{"formula": "tetragonal AlLiO2", "sg": "P41212", "xc": "DFT (r2SCAN)", "cell volume per atom [Å3/atom]": 10.4, "lab value": "volume = 10.43 Å³/atom (345 K, diffraction)"}
{"formula": "Ru3Ga2Sb5", "sg": "I-43m", "xc": "r2SCAN+rVV10", "cell volume per atom [Å3/atom]": 19.3}
{"formula": "monoclinic IrPd5Te4", "sg": "C2", "xc": "DFT (r2SCAN)", "cell volume per atom [Å3/atom]": 21.2}
{"formula": "Cd5Te4S", "sg": "R3m", "xc": "r2SCAN+rVV10", "cell volume per atom [Å3/atom]": 32.6}
{"formula": "orthorhombic V3TaC", "sg": "Pnma", "xc": "DFT (r2SCAN)", "cell volume per atom [Å3/atom]": 12.1}
{"formula": "triclinic NbTa5Cs6BrF35", "sg": "P1", "xc": "r2SCAN+rVV10", "cell volume per atom [Å3/atom]": 17.9}
{"formula": "trigonal AgMg3Sr2As4", "sg": "P3m1", "xc": "DFT (r2SCAN)", "cell volume per atom [Å3/atom]": 24.7}
{"formula": "rhombohedral ScLa3O6", "sg": "R-3", "xc": "DFT (r2SCAN)", "cell volume per atom [Å3/atom]": 16.5}
{"formula": "tetragonal BiCeOS2", "sg": "P4/nmm", "xc": "r2SCAN+rVV10", "cell volume per atom [Å3/atom]": 21.7}
{"formula": "cubic NiScAs", "sg": "F-43m", "xc": "DFT (r2SCAN)", "cell volume per atom [Å3/atom]": 16.2}
{"formula": "monoclinic Nb5In4NiO20", "sg": "P2/c", "xc": "DFT (r2SCAN)", "cell volume per atom [Å3/atom]": 11.8}
{"formula": "hexagonal PbPt2NiSb2", "sg": "P63/mmc", "xc": "DFT (r2SCAN)", "cell volume per atom [Å3/atom]": 20.1}
{"formula": "hexagonal LiBC", "sg": "P63/mmc", "xc": "DFT (r2SCAN)", "cell volume per atom [Å3/atom]": 7.6}
{"formula": "Cs3O", "sg": "P63/mcm", "xc": "r2SCAN+D3", "cell volume per atom [Å3/atom]": 61.8}
{"formula": "cubic Th3CeO8", "sg": "I-43m", "xc": "DFT (r2SCAN)", "cell volume per atom [Å3/atom]": 14.3}
{"formula": "Ac6AsS5", "sg": "C2/m", "xc": "DFT (r2SCAN)", "cell volume per atom [Å3/atom]": 29.2}
{"formula": "Ca3MgGa6O12(O2)", "sg": "Cm", "xc": "hybrid DFT (HSE06)", "cell volume per atom [Å3/atom]": 15.1}
{"formula": "russellite WBi2O6", "xc": "HSEsol", "cell volume per atom [Å3/atom]": 13.5, "lab value": "volume = 13.55 Å³/atom (diffraction)"}
{"formula": "triclinic Co5Tl2O10", "sg": "P-1", "xc": "DFT (r2SCAN)", "cell volume per atom [Å3/atom]": 12.8}
{"formula": "cubic Ir6ReSc", "sg": "Fm-3m", "xc": "DFT (r2SCAN)", "cell volume per atom [Å3/atom]": 14.5}
{"formula": "rhombohedral Hf2LuCsO6", "sg": "R-3", "xc": "DFT (r2SCAN)", "cell volume per atom [Å3/atom]": 20.0}
{"formula": "cubic In2LiS3Cl", "sg": "P4332", "xc": "r2SCAN+rVV10", "cell volume per atom [Å3/atom]": 22.2}
{"formula": "Ca3IrN", "sg": "Cmcm", "xc": "DFT (r2SCAN)", "cell volume per atom [Å3/atom]": 20.3}
{"formula": "rocksaline WMgN2", "xc": "r2SCAN+rVV10", "cell volume per atom [Å3/atom]": 9.6}